First-principles data

Task: estimate the r2SCAN+U shifted to the HSE06 gap result for AcNiF6 (space group C2/m).
Answer: refractive index at 589 nm for light polarized along b 1.68, n (E ∥ c, λ = 589 nm) 1.71 and RI (589 nm, ⊥ bc plane) 1.79

Task: estimate the r2SCAN+rVV10 shifted to the HSE06 gap result for KHICl (space group Pm).
Answer: 589 nm refractive index along an indicatrix axis inclined at 34° to a 1.59, refractive index at 589 nm for light polarized along b 1.60 and RI at 589 nm (44° from the c axis) 1.80

Q: What does r2SCAN+U+rVV10 shifted to the HSE06 gap give for NaCrBr4 (space group C2/m)?
A: The 589 nm refractive index along an indicatrix axis inclined at 36° to a is 2.07, the refractive index at 589 nm for light polarized along b is 2.15 and the RI at 589 nm (49° from the c axis) is 2.15.

Q: What does r2SCAN+rVV10 shifted to the HSE06 gap give for Rb3I2Br (space group P-3m1)?
A: The refractive index perpendicular to the c axis at 589 nm is 1.70 and the n (E ∥ c, λ = 589 nm) is 1.71.

Q: What does r2SCAN shifted to the HSE06 gap give for tellurium(IV) oxide (TeO2) (space group C2)?
A: The refractive index at 589 nm for light polarized along b is 2.03, the 589 nm refractive index along an indicatrix axis inclined at 35° to a is 2.16 and the RI at 589 nm (40° from the c axis) is 2.30.
Experiment gives TeO2 (P41212) a refractive index of 2.204 (for light of 1,060 nm polarised in the basal plane).

Task: estimate the r2SCAN shifted to the HSE06 gap result for barium orthotellurate (Ba3TeO6) (space group P21/c).
Answer: principal refractive index at 589 nm (axis nearly normal to the ab plane) 1.90, refractive index at 589 nm for light polarized along b 1.91 and 589 nm refractive index along an indicatrix axis inclined at 9° to a 1.91

Task: estimate the r2SCAN+rVV10 shifted to the HSE06 gap result for C2H8Br2Si2 (space group Pbca).
Answer: refractive index n along [100] at λ = 589 nm 1.68, refractive index at 589 nm for light polarized along b 1.74 and n (E ∥ c, λ = 589 nm) 1.82

Q: What does r2SCAN+rVV10 shifted to the HSE06 gap give for CsKPaCl6 (space group P-31c)?
A: The refractive index perpendicular to the c axis at 589 nm is 1.64 and the n (E ∥ c, λ = 589 nm) is 1.62.

Q: What does r2SCAN+rVV10 shifted to the HSE06 gap give for PaHBr6 (space group P-1)?
A: The refractive index at 589 nm for light polarized at 39° to b is 1.90, the 589 nm refractive index along an indicatrix axis inclined at 32° to a is 2.05 and the refractive index at 589 nm for light polarized at 51° to b is 2.18.

Q: What does r2SCAN+U shifted to the HSE06 gap give for YMnO3 (space group P63cm)?
A: The refractive index perpendicular to the c axis at 589 nm is 2.17 and the n (E ∥ c, λ = 589 nm) is 2.20.
Experiment gives it a refractive index of 4 (hexagonal, far infrared, 15 to 50 cm-1, far-infrared transmission).

Q: What does r2SCAN+U shifted to the HSE06 gap give for MnCrF5 (space group C2/c)?
A: The n (E ∥ c, λ = 589 nm) is 1.53, the refractive index at 589 nm for light polarized along b is 1.57 and the RI (589 nm, ⊥ bc plane) is 1.65.

Q: What does r2SCAN+rVV10 shifted to the HSE06 gap give for Ag2S3 (space group Fdd2)?
A: The refractive index n along [100] at λ = 589 nm is 3.15, the refractive index at 589 nm for light polarized along b is 2.87 and the n (E ∥ c, λ = 589 nm) is 2.62.

Task: estimate the r2SCAN+U shifted to the HSE06 gap result for SrNiF6 (space group R-3m).
Answer: refractive index perpendicular to the c axis at 589 nm 1.77 and n (E ∥ c, λ = 589 nm) 1.85

Q: What does r2SCAN shifted to the HSE06 gap give for RbNpF6 (space group R-3)?
A: The refractive index perpendicular to the c axis at 589 nm is 1.55 and the n (E ∥ c, λ = 589 nm) is 1.58.

Task: estimate the r2SCAN+rVV10 shifted to the HSE06 gap result for RbCuGa2Br8 (space group P-3).
Answer: refractive index perpendicular to the c axis at 589 nm 1.97 and n (E ∥ c, λ = 589 nm) 1.94

Q: What does r2SCAN shifted to the HSE06 gap give for NpO2(IO3) (space group Pna21)?
A: The refractive index n along [100] at λ = 589 nm is 1.90, the refractive index at 589 nm for light polarized along b is 2.02 and the n (E ∥ c, λ = 589 nm) is 1.88.

Task: estimate the r2SCAN shifted to the HSE06 gap result for CaLa2BiO6 (space group R3).
Answer: refractive index perpendicular to the c axis at 589 nm 2.33 and n (E ∥ c, λ = 589 nm) 2.15

Q: What does r2SCAN shifted to the HSE06 gap give for thallium titanyl phosphate (TlTiO(PO4)) (space group Pna21)?
A: The refractive index n along [100] at λ = 589 nm is 2.06, the refractive index at 589 nm for light polarized along b is 2.07 and the n (E ∥ c, λ = 589 nm) is 2.13.

Q: What does r2SCAN+rVV10 shifted to the HSE06 gap give for C15H20N2O3 (space group Cc)?
A: The refractive index at 589 nm for light polarized along b is 1.53, the 589 nm refractive index along an indicatrix axis inclined at 10° to a is 1.81 and the principal refractive index at 589 nm (axis nearly normal to the ab plane) is 1.98.

Task: estimate the r2SCAN+rVV10 shifted to the HSE06 gap result for C11H16BNO4 (space group P21).
Answer: RI at 589 nm (41° from the c axis) 1.62, refractive index at 589 nm for light polarized along b 1.66 and 589 nm refractive index along an indicatrix axis inclined at 43° to a 1.77

Q: What does r2SCAN+rVV10 shifted to the HSE06 gap give for silicon monotelluride (SiTe) (space group Cmc21)?
A: The refractive index n along [100] at λ = 589 nm is 3.73, the refractive index at 589 nm for light polarized along b is 3.78 and the n (E ∥ c, λ = 589 nm) is 2.52.

Q: What does r2SCAN+rVV10 shifted to the HSE06 gap give for Bi4Te2O9Br2 (space group P4mm)?
A: The refractive index perpendicular to the c axis at 589 nm is 2.56 and the n (E ∥ c, λ = 589 nm) is 2.36.

Q: What does r2SCAN+rVV10 shifted to the HSE06 gap give for Rb5PTe (space group P4/mmm)?
A: The refractive index perpendicular to the c axis at 589 nm is 2.51 and the n (E ∥ c, λ = 589 nm) is 2.64.

Q: What does r2SCAN shifted to the HSE06 gap give for CaMnZnH6 (space group P63/mmc)?
A: The refractive index perpendicular to the c axis at 589 nm is 3.30 and the n (E ∥ c, λ = 589 nm) is 2.61.